According to HISS, In5AlPSb5 [P1] has a calculated widest band gap in the vicinity of the Fermi level of 0.689 eV and a calculated highest occupied to lowest unoccupied eigenvalue gap of 0.689 eV.

According to HSE06+D3(BJ), arsenic at the sulfur position in ordered GaSe0.5S0.5 [R-3m] (1 out of 8) has a calculated widest band gap in the vicinity of the Fermi level of 1.462 eV and a calculated highest occupied to lowest unoccupied eigenvalue gap of 0.000 eV.

According to DFT (LDA), InGa3PAs3 [Pmm2] has a calculated widest band gap in the vicinity of the Fermi level of 0.264 eV and a calculated highest occupied to lowest unoccupied eigenvalue gap of 0.264 eV.

At the DFT-r2SCAN level, a neutral Al vacancy (site 1 of 3) in Ga3Al3PAs5 [Pm] (24-atom cell) shows a calculated widest band gap in the vicinity of the Fermi level of 1.244 eV and a calculated highest occupied to lowest unoccupied eigenvalue gap of 0.000 eV.

According to DFT-HSE06, Si7Ge2Sn5 [Cm] has a calculated widest band gap in the vicinity of the Fermi level of 0.346 eV and a calculated highest occupied to lowest unoccupied eigenvalue gap of 0.346 eV.

At the RS-DDH level, mercury at the aluminum position (next to 1 Cl) in ordered AlTeCl0.5I0.5 [Cm] (1 out of 12) shows a calculated widest band gap in the vicinity of the Fermi level of 1.755 eV, a net spin magnetic moment per cell of 1 Bohr magnetons and a maximum site-projected spin moment of 0.424 Bohr magnetons.

As measured, InAs0.5Sb0.5 (alloy, zinc blende, F-43m) has a band gap of 0.11 eV (film, 5 K, magneto-infrared transmission). According to revPBE0, gallium at the indium position (site 2 of 4) in ordered InAs0.5Sb0.5 [P1] (1 out of 16) (remark: doubtful) has a calculated widest band gap in the vicinity of the Fermi level of 0.676 eV and a calculated highest occupied to lowest unoccupied eigenvalue gap of 0.676 eV.

At the DFT-HSE06 level, a neutral francium self-interstitial in Fr2Ni3S4 [Fmmm] (36-atom simulation cell) (remark: doubtful: the run may have ended in a false, metastable or unconverged electronic or spin state) shows a calculated widest band gap in the vicinity of the Fermi level of 2.334 eV and a calculated highest occupied to lowest unoccupied eigenvalue gap of 0.000 eV.

According to optPBE-vdW, a neutral lithium vacancy (4-fold site) in Li2S [Pnma] (48-atom simulation cell) has a calculated widest band gap in the vicinity of the Fermi level of 4.127 eV and a calculated highest occupied to lowest unoccupied eigenvalue gap of 0.000 eV.

At the DD-RSH-CAM level, TaTe2H [R3m] shows a calculated widest band gap in the vicinity of the Fermi level of 1.866 eV and a calculated highest occupied to lowest unoccupied eigenvalue gap of 1.866 eV.

According to DFT-PBEsol, Rb substituting for Ba (9-fold site) in Ba3Sc4O9 [R-3m] (16.7% Rb) (remark: doubtful: the moment doesn't fit the electron count, so bands are partly filled on this k-mesh) has a calculated widest band gap in the vicinity of the Fermi level of 3.449 eV and a calculated highest occupied to lowest unoccupied eigenvalue gap of 0.000 eV.

In experiments on undoped ZnGeP2 (I-42d), the band gap is 2.2 eV. At the evGW0@r2SCAN level, magnesium at the zinc position in chalcopyrite ZnGeP2 [I-42d] (1 out of 8) shows a calculated widest band gap in the vicinity of the Fermi level of 1.740 eV and a calculated highest occupied to lowest unoccupied eigenvalue gap of 1.740 eV.

According to DFT-r2SCAN, ordered AlAs0.25Sb0.75 [P3m1] has a calculated widest band gap in the vicinity of the Fermi level of 0.714 eV and a calculated highest occupied to lowest unoccupied eigenvalue gap of 0.714 eV.

At the DFT-HSE06 level, In3Al3As4Sb2 [Cm] shows a calculated widest band gap in the vicinity of the Fermi level of 0.633 eV and a calculated highest occupied to lowest unoccupied eigenvalue gap of 0.633 eV.

When undoped SrY2O4 (Pnma) is measured, the band gap is 6.1 eV (vacuum-ultraviolet reflectance). According to rev-vdW-DF2, barium at the strontium position in SrY2O4 [Cmcm] (1 out of 4) has a calculated widest band gap in the vicinity of the Fermi level of 3.006 eV and a calculated highest occupied to lowest unoccupied eigenvalue gap of 3.006 eV.

According to r2SCAN+D4, ordered AlP0.8As0.2 [Cm] has a calculated widest band gap in the vicinity of the Fermi level of 1.827 eV and a calculated highest occupied to lowest unoccupied eigenvalue gap of 1.827 eV.

Measurements on undoped Cu2ZnSiS4 (orthorhombic, wurtzite-derived, Pmn21) find a band gap of 3.25 eV. According to r2SCAN+rVV10, nickel at the copper position in wurtz-stannite Cu2ZnSiS4 (1 out of 8) has a calculated widest band gap in the vicinity of the Fermi level of 0.766 eV and a calculated highest occupied to lowest unoccupied eigenvalue gap of 0.766 eV.

At the PBEsol0 level, a neutral niobium vacancy in NbS2F2 [P-1] (30-atom simulation cell) (remark: doubtful) shows a calculated widest band gap in the vicinity of the Fermi level of 1.842 eV.

According to DFT-r2SCAN, tin at the bismuth position in IrBiS [Pca21] (1 out of 8) has a calculated widest band gap in the vicinity of the Fermi level of 0.661 eV and a calculated highest occupied to lowest unoccupied eigenvalue gap of 0.000 eV.

At the r2SCAN+D3(BJ)-ATM level, mercury at the copper position in Cs5CuO2Te [P4/mmm] (1 out of 4) shows a calculated widest band gap in the vicinity of the Fermi level of 0.660 eV and a calculated highest occupied to lowest unoccupied eigenvalue gap of 0.000 eV.

At the DFT-HSE06 level, Ru substituting for Cu in spinel GeCu2O4 [I41/amd] (1 in 8) (remark: doubtful) shows a calculated widest band gap in the vicinity of the Fermi level of 0.979 eV.

At the DFT-PBEsol level, a neutral yttrium vacancy in Y2Sc4InN7 [R-3m] (42-atom simulation cell) (remark: doubtful: the moment doesn't fit the electron count, so bands are partly filled on this k-mesh) shows a calculated widest band gap in the vicinity of the Fermi level of 0.455 eV and a calculated highest occupied to lowest unoccupied eigenvalue gap of 0.000 eV.

According to DFT-r2SCAN, a neutral oxygen vacancy (site 2 of 3) in FeSO4 [Pmn21] (24-atom simulation cell) (remark: not the ground state; doubtful) has a calculated widest band gap in the vicinity of the Fermi level of 1.331 eV.

At the revM11 level, a neutral germanium self-interstitial in ordered Ge0.125Si0.875 [P2/c] (32-atom simulation cell) (remark: doubtful) shows a calculated widest band gap in the vicinity of the Fermi level of 3.918 eV and a calculated highest occupied to lowest unoccupied eigenvalue gap of 3.918 eV.